B2 LaZn: calculated and measured properties

Volume
- calculated, DFT (LDA): 24.77 Å³/atom
- calculated, DFT-PBEsol: 25.11 Å³/atom
- calculated, DFT-HSE06: 27.07 Å³/atom
- calculated, mBEEF: 26.2 Å³/atom
- calculated, PET-OMAD-S (machine-learned potential): 24.86 Å³/atom
- calculated, MS2: 25.42 Å³/atom
- calculated, PBEsol+D3(BJ): 23.76 Å³/atom
- calculated, PBE+D3: 25.46 Å³/atom
- calculated, RPBE: 27.69 Å³/atom
- calculated, WC: 25.14 Å³/atom
- calculated, DFT-r2SCAN: 26.44 Å³/atom
- calculated, r²SCAN+SOC: 26.45 Å³/atom
- calculated, DFT-PBE: 26.65 Å³/atom
- calculated, SevenNet-0 (machine-learned potential): 26.56 Å³/atom
- expt.: 26.37 Å³/atom (diffraction)